## MgZn₇S₄Se₄ [Cm, No. 8], P incorporated on the S sublattice (P_{S}) (site 2 of 4), substitution level 1/8
HSE06 results
calculated maximum gap around the Fermi energy: 2.374 eV
calculated energy gap between occupied and unoccupied states: 0.000 eV

## CuAsTe₃ [P2₁, No. 4]
HLE17 results
calculated maximum gap around the Fermi energy: 0.217 eV
calculated energy gap between occupied and unoccupied states: 0.217 eV

## CsRbAuP [Ama2, No. 40], neutral Cs-on-Rb antisite defect (Cs_{Rb}), 32-atom supercell
HSE06 results
calculated maximum gap around the Fermi energy: 1.484 eV
calculated energy gap between occupied and unoccupied states: 1.484 eV

## Ga₅Al₃Se₄S₄ [P3m1, No. 156], neutral Al-on-Ga antisite defect (Al_{Ga}) (site 2 of 5), 48-atom supercell
LDA results
calculated maximum gap around the Fermi energy: 0.848 eV
calculated energy gap between occupied and unoccupied states: 0.848 eV

## Al₃B₅N₅P₃ [P1, No. 1], neutral P vacancy (V_{P}) (next to 4 B), 32-atom supercell
HSE06+D3 results
calculated maximum gap around the Fermi energy: 1.030 eV
calculated energy gap between occupied and unoccupied states: 0.983 eV
net spin magnetic moment per cell: 1 μ_B
largest atomic spin magnetic moment: 0.273 μ_B

## Ac₂FeN₃ [Immm, No. 71]
r2SCAN+rVV10 results
calculated maximum gap around the Fermi energy: 0.359 eV
calculated energy gap between occupied and unoccupied states: 0.359 eV

## MgCu2SiS4 [Pmn21]
HSE06 results
calculated maximum gap around the Fermi energy: 3.056 eV
calculated energy gap between occupied and unoccupied states: 3.056 eV
lab value: band gap 3.2 eV (powder, UV/Vis/NIR diffuse reflectance)

## Sc5Ga3N8 [P2/m]
evGW0@PBEsol results
calculated maximum gap around the Fermi energy: 2.255 eV
calculated energy gap between occupied and unoccupied states: 2.255 eV

## aluminum monoxycarbide (Al₂CO) [R3̄m, No. 166], Ge incorporated on the Al sublattice (Ge_{Al}) (next to 6 C), substitution level 1/16
r2SCAN results
calculated maximum gap around the Fermi energy: 0.907 eV
calculated energy gap between occupied and unoccupied states: 0.000 eV

## Cd₅HgS₄Te₂ [P1, No. 1], Cl incorporated on the S sublattice (Cl_{S}) (site 3 of 4), substitution level 1/16
r2SCAN results
calculated maximum gap around the Fermi energy: 0.364 eV
calculated energy gap between occupied and unoccupied states: 0.000 eV

## lithium strontium orthosilicate (Li₂SrSiO₄) [I4̄2m, No. 121], neutral Si vacancy (V_{Si}), 32-atom supercell
DD-RSH-CAM results
remark: doubtful
calculated maximum gap around the Fermi energy: 5.246 eV

## GeSi₅N₈ [I4̄, No. 82], neutral Si vacancy (V_{Si}) (site 1 of 2), 28-atom supercell
HSE06 results
calculated maximum gap around the Fermi energy: 2.689 eV
calculated energy gap between occupied and unoccupied states: 1.538 eV
net spin magnetic moment per cell: 4 μ_B
largest atomic spin magnetic moment: 0.558 μ_B

## NaMnO4 [P21/c], Fe substituting for Mn, 1 in 4
HSE06 results
calculated maximum gap around the Fermi energy: 2.234 eV
calculated energy gap between occupied and unoccupied states: 2.234 eV
net spin magnetic moment per cell: 1 μ_B
largest atomic spin magnetic moment: 1.082 μ_B

## B₅P₂As₂Sb [R3m, No. 160]
OFR2 results
calculated maximum gap around the Fermi energy: 0.370 eV
calculated energy gap between occupied and unoccupied states: 0.370 eV

## Ba₂OsHO₆ [Cm, No. 8], La incorporated on the Ba sublattice (La_{Ba}), substitution level 1/10
HSE12s results
remark: not the ground state; doubtful
calculated maximum gap around the Fermi energy: 1.300 eV

## In₂Ga₃Al₃Sb₈ [P1, No. 1], neutral In-on-Al antisite defect (In_{Al}) (site 2 of 3), 32-atom supercell
HSE06 results
calculated maximum gap around the Fermi energy: 0.725 eV
calculated energy gap between occupied and unoccupied states: 0.725 eV